Computed values

At the HISS level, a Ga atom occupying a Mg lattice site (Ga_Mg) in magnesium vanadium oxide (MgVO3) [Cmcm] (1-in-6 replacement) (remark: doubtful) shows a calculated largest energy gap near the Fermi level of 2.841 eV.
At the HISS level, 2H-MoSe2 shows a calculated largest energy gap near the Fermi level of 1.459 eV and a calculated energy gap between occupied and unoccupied states of 1.459 eV. In the lab, it shows a band gap of 1.1 eV (layer-type).
According to PBEsol, potassium cadmium telluride (K6CdTe4) [P63mc] has a calculated largest energy gap near the Fermi level of 1.663 eV and a calculated energy gap between occupied and unoccupied states of 1.663 eV. Experiment gives it a band gap of 2.51 eV (powder, optical).
At the r²SCAN level, P substituting for S (site 3 of 5) in Zn7S5Te2 [P1] (1 in 10) shows a calculated largest energy gap near the Fermi level of 1.517 eV and a calculated energy gap between occupied and unoccupied states of 0.000 eV.